formula & symmetry & system & theory & calculated band gap [eV] & lab value \\
\hline
V2SiN2S2 & P-6m2 & - & DFT (r2SCAN) & 0.00 & - \\
Mg3PdAl & Pmmn & - & optB88-vdW & 0.00 & - \\
LiIO3 (lithium iodate) & P63 & (10-10) slab, t_film = 4.7 Å & SCAN & 4.80 & bulk LiIO3 (P63): band gap 4.0 eV (room-temperature experimental gap) \\
Ti5VPb2O & Cm & - & PBEsol+DMFT & 0.00 & - \\
BaGaSbF & P4/nmm & (100) slab, t_film = 9.6 Å & r²SCAN+D3(BJ)-ATM+SOC & 0.42 & - \\
HgNO3I & Pnma & sheet, 1 layer & HSE06+D3 & 4.11 & - \\
Sc2MoGa5 & I4mm & - & HSE03 & 0.00 & - \\
FeCo6Ni2 & - & (001)-oriented film, approximately 10 Å thick, indexed in the ordered unit cell, with Pt on the outermost Co sites & hybrid DFT (HSE06) & 0.00 & - \\